| Compound | Space group | Case | Method | Result | measured |
|---|---|---|---|---|---|
| CdInGaGeN4 | I-4 | - | SOGGA11-X | calculated minimum direct energy gap 3.563 eV | - |
| Pb7S3Se3Te | R3m | +2% biaxial strain in the (0001) plane, other dimensions held | r2SCAN meta-GGA | calculated minimum direct energy gap 0.751 eV | - |
| Sr2Ir4InGe3 | P-4m2 | - | r2SCAN meta-GGA | crystal density 10.88 g cm⁻³; mean distance to the closest neighbouring atom 2.675 Å; cell length a 4.296 Å; cell parameter along the c axis 10.56 Å; ⟨d⟩ from the Sr site to its 16 NNs 3.344 Å | - |
| Ba3ZnAs2O | P4/mmm | at 2 GPa | DFT (PBEsol) | median of the optical transition energies 3.326 eV | - |
| Bi2Si3S9 | P63/m | - | HSE12 | calculated minimum direct energy gap 3.126 eV | - |
| Ti3VC2P2 | P-3m1 | +2.4% uniaxial strain along [0001] | DFT (PBEsol) | density of states within about 0.4 eV of the Fermi energy 0.437 states/eV per atom; energy difference ΔE with respect to the unstrained lattice 5.608 meV atom⁻¹; uniaxial stress σ (positive in tension) 6.251 GPa | - |
| ordered BiSb2O4Br0.5Cl0.5 | I4/mmm | - | AM05 | directionally averaged hole effective mass (harmonic mean) 0.731 m_e | - |
| ScBiO3 | Cc | +1.5% uniaxial strain along [001] | DFT (PBEsol) | energy difference ΔE with respect to the unstrained lattice 1.558 meV atom⁻¹; uniaxial stress σ (positive in tension) 2.645 GPa | - |
| Co2Pb5 | R-3m | - | HSE06 hybrid DFT | calculated bandgap energy 0.0 eV | - |
| ScGe2 (scandium digermanide) | Cmcm | -0.8% biaxial strain in the (001) plane | r2SCAN meta-GGA | density of states within about 0.2 eV of the Fermi energy 0.368 states/eV per atom; energy difference ΔE with respect to the unstrained lattice 1.156 meV atom⁻¹; direction-averaged in-plane stress σip (positive for tension) -1.343 GPa | - |
| SiS | Cmc21 | +0.75% uniaxial strain along [100] | rVV10 | maximum first-shell S–neighbour separation r_max 2.185 Å; mean transverse normal strain -0.208 % | - |
| Ti2SnN | P63/mmc | +2% biaxial strain in the (0001) plane | DFT (PBEsol) | density of states within about 0.2 eV of the Fermi energy 0.687 states/eV per atom; energy difference ΔE with respect to the unstrained lattice 8.794 meV atom⁻¹; direction-averaged in-plane stress σip (positive for tension) 5.342 GPa | - |
| C6H4BrNO3 | P21/c | at 1 GPa | HSE06+D3 | calculated minimum direct energy gap 2.310 eV; directionally averaged hole effective mass (harmonic mean) 1.357 m_e | - |
| Ti2Fe2Ir2SnAl | P-4m2 | -3% uniaxial strain along [110], other dimensions held | MACE-MPA-0 (machine-learned potential) | energy difference ΔE with respect to the unstrained lattice 11.74 meV atom⁻¹; uniaxial stress σ (positive in tension) -9.437 GPa | - |
| AuIn2SnBi | P3m1 | +3% biaxial strain in the (0001) plane | r2SCAN meta-GGA | cell length a 4.679 Å; cell parameter along the c axis 7.411 Å; crystal density 8.914 g cm⁻³; mean distance to the closest neighbouring atom 2.885 Å; shortest center-to-vertex distance in the Sn coordination polyhedron 2.958 Å; maximum first-shell Sn–neighbour separation r_max 3.367 Å | - |
| HgCdS2 | R3m | on the lattice of HgZnS2 | r2SCAN meta-GGA | conduction-band effective mass 0.09 m_e | - |
| rh-indium oxide | - | -3% uniaxial strain along [1-100] | HSE06 hybrid DFT | conduction-band effective mass 0.21 m_e | unstrained In2O3 (Ia-3): electron mass 0.3 m_e (density-of-states) |
| V5Mo2 | I4/mmm | - | PET-OMat-S (machine-learned potential) | polycrystalline shear modulus in the Voigt-Reuss-Hill approximation 33.37 GPa; modulus of elasticity (Hill average) 94.66 GPa; stiffness matrix element C11 300.6 GPa; stiffness matrix element C12 137.6 GPa; stiffness matrix element C13 142.8 GPa; stiffness matrix element C33 291.7 GPa | - |
| Ru3Si | Fm-3m | - | DFT (PBEsol) | density of states within about 0.2 eV of the Fermi energy 1.352 states/eV per atom; Fermi velocity averaged over the Fermi surface 2.405 10⁵ m/s; spin polarisation in the vicinity of the Fermi level 7.25 %; largest on-site spin moment 0.923 μB | - |
| Ti4HfSiN2 | P-6m2 | - | BEEF-vdW | enthalpy of formation -1.0 eV/atom | - |
| Ti2CrPt9 | P4/mmm | -2% biaxial strain in the (110) plane | DFT (PBEsol) | total magnetic moment per atom 0.3 μ_B/atom | - |
| AuAsO2 | C2/m | - | SevenNet-l3i5 (machine-learned potential) | volume per atom 15 Å^3/atom | - |
| C10H2F4O2S | P-1 | at 2 GPa | r²SCAN+D3(BJ) | cell length a 5.420 Å; crystal density 2.202 g cm⁻³; mean distance to the closest neighbouring atom 1.307 Å; shortest center-to-vertex distance in the S coordination polyhedron 1.711 Å; maximum first-shell S–neighbour separation r_max 1.713 Å | C10H2F4O2S (P-1): a = 5.802 Å (single crystal, 120 K, single-crystal X-ray diffraction, on the paper's own axes) |
| AlNi7 | P2/m | - | r2SCAN meta-GGA | enthalpy of formation -0.2 eV/atom | - |